Calculated properties

formula  space group  system  functional  remark  result  observed
L12 SnNi3  -  -0.5% biaxial strain parallel to (001)  optB88-vdW  -  volume 13.0 Å³ per atom  unstrained SnNi3 (Pm-3m): volume = 13.03 Å³/atom (diffraction)
In2Al4As3Bi3  P3m1, trigonal  -  r2SCAN  -  elastic constant C44 23.73 GPa; Poisson's ratio (Hill average) 0.279; longitudinal speed of sound in a polycrystal 3.941 km/s; transverse speed of sound in a polycrystal 2.182 km/s; elastic Debye temperature 235.0 K  -
D019 SnTi3  -  under uniaxial strain of +0.75% in the [0001] direction  v2-sregTM  doubtful: the average over energy may be far from the value at the Fermi level itself, and can even change the other way  density of states within about 0.2 eV of the Fermi level 1.092 states/eV per atom  -
Na3VTe4  R3m  at 3 GPa  PBEsol  -  lattice constant a 10.59 Å; lattice constant c 6.483 Å; density 4.990 g/cm³; mean distance to the nearest neighbour 2.715 Å; shortest distance from V to its first shell of neighbours 2.499 Å; longest distance from V to its first shell of neighbours 2.500 Å  -
TiZrHfO6  I4mm, tetragonal  -  r2SCAN+rVV10  doubtful  mean electron mass 1.98 electron masses  -
In4HgAs4S  R3m, rhombohedral  -  r2SCAN  -  density 5.855 g/cm³; mean distance to the nearest neighbour 2.595 Å; lattice constant a 4.306 Å; lattice constant c 52.54 Å; mean distance from the In site to its 4 nearest neighbours 2.629 Å  -
PdUGe  P-62m, hexagonal  -  optB86b-vdW  doubtful: it includes the strain energy of another functional's geometry  energy of formation -0.30 eV per atom  -
GaMnVC  P6_3mc, hexagonal  -  LDA  -  energy of formation -0.36 eV per atom  -
SnInTa4C2  P-6m2, hexagonal  -  PET-OMAD-S (machine-learned potential)  -  lowest optical phonon at the zone centre (negative if imaginary) 49.28 cm⁻¹  -
GaAl4As5  I-4, tetragonal  -  GFN1-xTB (tight binding)  -  shear modulus (Hill average) 28.24 GPa; Young's modulus (Hill average) 73.96 GPa; Poisson's ratio (Hill average) 0.310; Vickers hardness (empirical estimate) 4.264 GPa; longitudinal speed of sound in a polycrystal 4.971 km/s; transverse speed of sound in a polycrystal 2.610 km/s  -
Sr2GeO4  Fddd  +1.6% uniaxial strain along [100]  r2SCAN  doubtful  hole mass (harmonic mean over directions) 1.943 m_e  -
NiRh2ScB  P4/mmm, tetragonal  -  PET-OMat-S (machine-learned potential)  -  shear modulus (Hill average) 85.67 GPa; Young's modulus (Hill average) 223.1 GPa; elastic constant C11 367.9 GPa; elastic constant C12 114.6 GPa; elastic constant C13 100.7 GPa; elastic constant C33 327.7 GPa  -
MnN2Se2  P-3m1  -  r2SCAN+rVV10  -  volume 21.5 Å³ per atom  -
Fe6HfGe6  P6/mmm, hexagonal  -2.4% biaxial strain parallel to (10-10)  BLYP  -  density of states within about 0.4 eV of the Fermi level 0.945 states/eV per atom; spin polarisation near the Fermi level -39.99 %; largest spin moment on one atom 1.396 μB  Fe6HfGe6 (P6/mmm): ordered moment = 1.9 μB (for Fe, at a low temperature, by neutron diffraction, on a powder)
Mo2GaC MAX phase  P63/mmc  +6.75% shear strain between [1-100] and [11-20]  PBEsol  -  calculated band gap 0.00 eV  unstrained Mo2GaC (P63/mmc): band gap = 0 eV (a metal, no gap)
Nb2CSb MAX phase  P6_3/mmc, hexagonal  -  HSE06  -  lowest optical phonon at the zone centre (negative if imaginary) 92.78 cm⁻¹  -